Formula, Space group, System, expt., Method, Remark, Result
Al2BP3, "P3m1, no. 156", under uniaxial strain of +3% in the [0001] direction, -, rSCAN, -, volume 17.9 Å3/atom
CdGeP2 chalcopyrite, -, "uniaxial ε_[001] = -1.5%, ε_⊥ = 0", -, optB88-vdW, -, total energy per atom referenced to zero strain 1.433 meV/atom; applied uniaxial stress (σ > 0 for tension) -1.296 GPa
C4HfMo2Nb, "Cmmm, no. 65", -, -, TM, -, volume 10.9 Å3/atom
ZnAl2O4 spinel, Fd-3m, -, volume = 9.44 Å³/atom (diffraction), PET-OMat-S (machine-learned potential), -, volume 9.8 Å3/atom
Ni, Pm-3n, -, Ni (Fm-3m): volume = 10.94 Å³/atom (diffraction), HSE06, doubtful, volume 11.5 Å3/atom
Au3Co2NiO6, "C2/m, no. 12", -, -, r2SCAN, not the ground state, formation energy from the elements -0.89 eV atom⁻¹
AgF6RbTi, "P312, no. 149", constrained to the KAgTiF6 lattice, -, DD-RSH-CAM, -, calculated energy band gap 8.77 eV
CuGaN2Ti4, "P-6m2, no. 187", -, -, HSE06, -, density of states N(E) averaged over approximately E_F ± 0.2 eV 0.398 states/eV per atom